DFT results

According to vdW-DF2, CoCu5 [Cmmm, orthorhombic] has a net magnetization of 0.21 μB per atom. According to HSE06, hcp Ru [P63/mmc] (-1.5% uniaxial strain along [0001]) has a computed band gap of 0.00 eV. Experimentally, unstrained Ru (P63/mmc) has a band gap of 0 eV (a metal, no gap).